Simulation summary

HISS run on Te in Pm-3m, no. 221 finished: theoretical energy gap = 0.0 eV; vs expt.: Te (P3221): band gap = 0.33 eV
HSE run on URh2Ge2 in I4/mmm, +0.8% uniaxial strain along [100] finished: theoretical energy gap = 0.0 eV; vs expt.: unstrained URh2Ge2 (phase not stated): band gap = 0 eV (a metal, no gap)
r²SCAN+rVV10 run on Al1 Co2 Cu2 Ni1 in Imm2, no. 44, lattice fixed to that of IrCo2Cu2Al finished: theoretical energy gap = 0.0 eV
HSE run on Al4ZrTi2O12 in R-3, -3% uniaxial strain along [11-20] finished: theoretical energy gap = 4.8 eV
DFT-LDA run on ilmenite-type CdSnO3, under uniaxial strain of +1% in the [11-20] direction finished: theoretical energy gap = 0.9 eV; vs expt.: unstrained CdSnO3 (ilmenite, R-3): band gap = 3.07 eV
HSE run on Ge1 Se2 in C2/c, no. 15 finished: theoretical energy gap = 1.0 eV; vs expt.: Ge1 Se2 (amorphous): optical gap = 2.25 eV
TPSSh run on Na4TeO5 in I4 finished: theoretical energy gap = 3.0 eV
HSE run on Ge1 Se3 Sn3 Te1 in Imma, no. 74, Imma ordering, 42% unlike pairs finished: theoretical energy gap = 0.0 eV
rev-vdW-DF2 run on In1 Sb4 Te7 in P-3m1, no. 164, +1.6% equibiaxial strain in (0001) finished: theoretical energy gap = 0.0 eV
HSE run on In2Ga2BAs5 in Cm, -2% uniaxial strain along [100] finished: theoretical energy gap = 0.9 eV
HSEsol run on Cu1 Ir3 Si4 Ti2 in P-4m2, no. 115 finished: theoretical energy gap = 0.0 eV
CAM-B3LYP run on C10H10F6IN2P in C2/m, -1.5% biaxial strain in the (100) plane, other dimensions held finished: theoretical energy gap = 7.8 eV
AM05 run on Zr6N6TeS2 in P-31m finished: theoretical energy gap = 0.2 eV
r²SCAN0 run on Lu1 N2 O1 Ta1 in P21/c, no. 14 finished: theoretical energy gap = 4.0 eV
HSE06+D3 run on Hf3 S5 Se1 in Cm, no. 8 finished: theoretical energy gap = 1.7 eV; vs expt.: Hf3 S5 Se1 (alloy, P-3m1): band gap = 1.73 eV (300 K, optical absorption edge)
WC run on MgCdHgTe3 in C2221 finished: theoretical energy gap = 0.6 eV
optB86b-vdW run on B4 C1 Cl6 O1 in R3m, no. 160 finished: theoretical energy gap = 4.1 eV
HSE run on Al2 Se1 Si1 in R-3m, no. 166 finished: theoretical energy gap = 0.0 eV
PBEsol+DMFT run on Ir6 Ti1 Zr1 in Fm-3m, no. 225, under uniaxial strain of +0.8% in the [001] direction finished: theoretical energy gap = 0.0 eV
HSE06+D3 run on C1 Cl3 F3 Ge1 in C2/m, no. 12, under uniaxial strain of +3% in the [100] direction finished: theoretical energy gap = 6.5 eV
PBEsol+DMFT run on Fe1 Mn1 Pt1 Ti1 in F-43m, no. 216, +0.75% equibiaxial strain in (001) finished: theoretical energy gap = 0.0 eV
HISS run on Co2 Fe1 Pd5 in Cmmm, no. 65 finished: theoretical energy gap = 0.0 eV
HSE run on Bi2InS4I in C2/m finished: theoretical energy gap = 2.3 eV
GW (G0W0 from r²SCAN) run on Mo3 Se4 Te2 in P3m1, no. 156, at a pressure of 4 GPa finished: theoretical energy gap = 1.0 eV
r²SCANh run on O3 W1 in Pbcn, no. 60 finished: theoretical energy gap = 2.6 eV; vs expt.: O3 W1 (P21/c): band gap = 2.7 eV (n-type)
rev-vdW-DF2 run on Cl1 P1 Te1 in P3m1, no. 156 finished: theoretical energy gap = 0.9 eV
HSE03 run on C11b NbSi2 in I4/mmm, no. 139, shear strain of +4.5% between the [100] and [001] directions finished: theoretical energy gap = 0.0 eV; vs expt.: unstrained NbSi2 (P6222): band gap = 0 eV (a metal, no gap)
r²SCAN run on Al1 Cl6 Sc1, isolated sheet, +0.75% in-plane biaxial strain finished: theoretical energy gap = 4.3 eV
HSE run on TaPd2In in P4/mmm finished: theoretical energy gap = 0.0 eV
GGA-PBEsol run on TlTiSe2 in C2/c finished: theoretical energy gap = 0.0 eV
HSE run on CsHBr2 in I4/mcm finished: theoretical energy gap = 5.7 eV
MGGAC run on Ag2 Ge1 S2 Se2 Zn1 in Fmm2, no. 42 finished: theoretical energy gap = 1.0 eV